formula  space group  system  method  remark  computed minimum vertical band gap [eV]  observed
rhombohedral Ba2SrWO6  #148  ε_[0001] = +1%, uniaxial  LDA  -  2.930  -
rhombohedral Sr2NCl  #166  -  HSE06@PBE  -  3.091  -
rhombohedral Sn3GeTe4  #160  ε_[11-20] = -2.4%, uniaxial  revPBE  doubtful: the gap is so narrow that the bands may be crossed or inverted  0.104  -
Ca2TiSnO6  P4mm  on the lattice of Pb2TiSnO6  HSE06  -  4.032  -
Bi2LuAlO6  R3  -  HSE06@PBE  -  4.709  -
monoclinic Zn2SSe  #8  sheared by +1.8% between the [001] and [010] axes  LDA  -  1.769  -
trigonal YLuO3  #156  (0001)-plane biaxial strain: -1%  PBEsol  -  4.021  -
CuPt-ordered Ga2PAs  -  ε_[0001] = +1.6%, uniaxial  LDA  -  0.429  GaP0.5As0.5 (alloy, F-43m): smallest direct gap 2.04 eV (polycrystal, 1e+17 carriers per cm³, 300 K, electroreflectance)
tetragonal Cs2PbCdCl6  #123  -  WC  -  2.340  -
ZrSi2O6  C222  -2% uniaxial strain along [010]  HSE06@PBE  -  6.974  -
monoclinic ZrTi3O8  #8  -  PBEsol  -  2.950  -
tetragonal PbHgS2  #140  -  PBE0  -  1.059  -
trigonal CdZn2Se3  #156  ordered P3m1 structure with 33% unlike-atom pairs  r²SCAN  -  1.327  -
monoclinic Cd4SSeTe2  #6  (001)-plane biaxial strain: +1.2%  r²SCAN  -  0.495  -
trigonal Ag2GaAlO4  #164  -  GW (G0W0 from PBE)  -  3.701  -
calcite-type ZnCO3  -  biaxially strained by +1.5% in the (0001) plane, cell otherwise fixed  HSE06@PBE  -  6.653  -
ZrTiO4  I-4m2  -1.5% uniaxial strain along [001]  HSEsol  -  3.849  unstrained ZrTiO4 (alloy, Pbcn): band gap 3.65 eV (diffuse reflectance at room temperature)
3R-MoS2  -  biaxially strained by -3% in the (0001) plane, cell otherwise fixed  HSE06@PBE  -  2.691  -
cubic GaP  -  -  HSE06@PBE  -  2.424  smallest direct gap 2.78 eV (E0 end point of the alloy series)
tetragonal HfTiZr2O8  #121  ε_[001] = +0.75%, uniaxial  GLLB-SC  -  5.867  -
rhombohedral Li2TaSbO6  #148  -  HSE06@PBE  -  5.095  -
CdZnF4  Cmmm  -  HSE06@PBE  -  5.329  -
tetragonal GeSi3  #115  biaxially strained by -4.5% in the (001) plane, cell otherwise fixed  HSE06  -  1.270  -
tetragonal CuAlS2  #122  using the CuAlSe2 cell parameters  HSE06  -  2.364  unstrained CuAlS2 (I-42d): band gap 3.45 eV